1. BaNiN [P42/mmc]: r2SCAN+rVV10 volume 18.3 Å³/atom; vs experimental value: BaNiN (Pnma): volume 19.89 Å³/atom (diffraction)
2. Na2Ba4V2O9(O2) [P-1]: r2SCANh volume 16.6 Å³/atom
3. Cs4Li3F7 [P321]: r2SCAN volume 23.2 Å³/atom
4. CaAl6 [P42/mnm]: PBEsol volume 19.2 Å³/atom
5. SrAl2B2O7 [Cmcm]: r2SCAN volume 11.2 Å³/atom; vs experimental value: SrAl2B2O7 (R32): volume 13.84 Å³/atom (diffraction)
6. MgScRhO4 [Imma]: r2SCAN volume 11.4 Å³/atom
7. YNbN2 [R-3m]: PBE volume 12.3 Å³/atom
8. Th2H(NH2)N2 [Cm]: r2SCAN+rVV10 volume 12.7 Å³/atom
9. ThTc [Cmcm]: PBE volume 23.2 Å³/atom
10. Ca2PdPt [Fm-3m]: r2SCAN volume 21.0 Å³/atom
11. LiNpO4 [Cmmm]: r2SCAN+rVV10 volume 11.9 Å³/atom
12. Cu4ZrS4 [I-42m]: r2SCAN+rVV10 volume 18.1 Å³/atom